{"formula": "Y₃Bi₂S", "sg": "P-3m1, #164", "case": "Fe incorporated on the Bi sublattice, substituted fraction x = 1/8", "xc": "r²SCAN", "lattice constant a [Å]": 4.264, "lattice constant c [Å]": 10.46, "mean distance from the doped site to its 6 nearest neighbours [Å]": 2.750, "change in volume per atom [%]": -1.468}
{"formula": "Ti₈C₃N₂", "sg": "C2/m, #12", "xc": "PET-MAD-S 1.6 (machine-learned potential)", "volume [Å³ per atom]": 12.1}
{"formula": "Pd₃AgCu₂", "sg": "P4/mmm, #123", "case": "neutral Pd vacancy (8-fold site), 24-atom supercell, elemental reference states", "xc": "HSE06", "remark": "doubtful: it includes the strain energy of another functional's geometry", "formation energy [eV]": 1.28}
{"formula": "MgNiZn11", "sg": "P-1", "case": "neutral O interstitial, 26-atom cell, from the pure elements", "xc": "r²SCAN", "formation energy [eV]": -2.09}
{"formula": "KScIn2Br6", "sg": "R3", "case": "neutral Br vacancy (site 1 of 2), 30-atom cell", "xc": "PBEsol", "largest shift of a host atom [Å]": 2.866}
{"formula": "Ni₂As", "sg": "Fm-3m, #225", "case": "Ga incorporated on the As sublattice, 6.25% Ga-doped", "xc": "PBEsol", "density of states within about 0.4 eV of the Fermi level [states/eV per atom]": 0.794}
{"formula": "TaFeTe2", "sg": "P3m1", "case": "sheet, 2 layers", "xc": "r2SCAN+rVV10", "density of states within about 0.2 eV of the Fermi level [states/eV per atom]": 0.210, "spin polarisation near the Fermi level [%]": -92.47, "largest spin moment on one atom [μB]": 1.477}
{"formula": "SrPd₂In", "sg": "P6₃/mmc, #194", "case": "neutral Sr vacancy, supercell of 32 atoms", "xc": "r²SCAN", "density of states within about 0.4 eV of the Fermi level [states/eV per atom]": 0.418}
{"formula": "potassium hexafluoroarsenate(V) (KAsF₆)", "sg": "C2/m, #12", "case": "(001)-oriented surface, film 12.6 angstroms in thickness", "xc": "LDA", "remark": "doubtful: it includes the strain energy of another functional's geometry", "surface energy [J/m²]": 0.11}
{"formula": "Ta₄Mn₅NbNi₂", "sg": "C2/m, #12", "xc": "r²SCAN", "density of states within about 0.4 eV of the Fermi level [states/eV per atom]": 0.968, "energy of mixing from Ta2Nb3Ni and Ta2Mn3Ni in the R-3m structure [meV/atom]": 30.12}
{"formula": "Ti₅Sb₃", "sg": "I4/mcm, #140", "xc": "r2SCAN+rVV10", "theoretical band gap [eV]": 0.00}
{"formula": "TiIrP", "sg": "Pnma, #62", "case": "neutral P-on-Ti antisite, 24-atom supercell, elemental reference states", "xc": "SevenNet-0 (machine-learned potential)", "formation energy [eV]": 2.49}
{"formula": "Sn5S6Se4", "sg": "Cm", "case": "In substituting for Sn (next to 6 S), 1 in 10", "xc": "r2SCAN+D3(BJ)-ATM+SOC", "remark": "doubtful: it includes the strain energy of another functional's geometry", "substitution energy [eV]": 0.53}
{"formula": "CrWN2", "sg": "Cm", "case": "Fe substituting for Cr, 1 in 8", "xc": "HSE06", "net spin moment of the cell [μB]": 0.853, "largest spin moment on one atom [μB]": 3.379}
{"formula": "GeTe", "sg": "P21", "xc": "rVV10", "theoretical band gap [eV]": 0.00, "measured": "GeTe (amorphous): optical gap = 0.7 eV (298 K, Tauc extrapolation, optical absorption)"}
{"formula": "rutile GeO2", "sg": "P42/mnm", "xc": "PBEsol", "volume [Å³ per atom]": 9.4, "measured": "volume = 9.22 Å³/atom (diffraction)"}
{"formula": "Hf₅ZrC₄N₂", "sg": "P3m1, #156", "case": "neutral C vacancy (site 3 of 4), 48-atom supercell, elemental reference states", "xc": "r²SCAN", "formation energy [eV]": 2.03}
{"formula": "Ta₄Nb₄AsP₇", "sg": "Cm, #8", "case": "neutral Ta-on-Nb antisite (site 3 of 4), 32-atom supercell, elemental reference states", "xc": "WC", "remark": "doubtful: it includes the strain energy of another functional's geometry", "formation energy [eV]": 0.16}
{"formula": "SnGe₅Te₆", "sg": "Pm, #6", "case": "Al incorporated on the Ge sublattice (site 3 of 3), substituted fraction x = 1/10", "xc": "r²SCAN", "substitution energy [eV]": -0.13}
{"formula": "Cs₂CdS₂", "sg": "Ibam, #72", "case": "Cl incorporated on the S sublattice, substituted fraction x = 1/12", "xc": "PBEsol", "net spin moment of the cell [μB]": 1, "largest spin moment on one atom [μB]": 0.173}
{"formula": "K₂InGaS₄", "sg": "Pc, #7", "xc": "HSE06", "theoretical band gap [eV]": 3.44}
{"formula": "B2 nickel monoaluminide", "case": "Co incorporated on the Al sublattice, substituted fraction x = 1/16", "xc": "r²SCAN", "lattice constant a [Å]": 2.860, "mean distance from the doped site to its 8 nearest neighbours [Å]": 2.475, "change in volume per atom [%]": -0.365}
{"formula": "distrontium stannate (Sr₂SnO₄)", "sg": "Cmce, #64", "case": "Pb incorporated on the Sn sublattice, substituted fraction x = 1/4", "xc": "DD-RSH-CAM", "remark": "doubtful: the cells may differ in a second way, such as a distortion that only some of them made, so their differences needn't come from the stated change", "theoretical widest gap near the Fermi level [eV]": 5.321, "theoretical gap between filled and empty levels [eV]": 5.321, "measured": "undoped Sr2SnO4 (Cmce): optical gap = 4.6 eV (roughly, at an unstated temperature, by optical absorption)"}
{"formula": "potassium bromoplatinite (K₂PtBr₄)", "sg": "P4/mmm, #123", "case": "Se incorporated on the Br sublattice, substituted fraction x = 1/16", "xc": "r2SCANh", "remark": "doubtful: the result may have an error that comes from the set-up or the analysis", "largest spin moment on one atom [μB]": 0.390}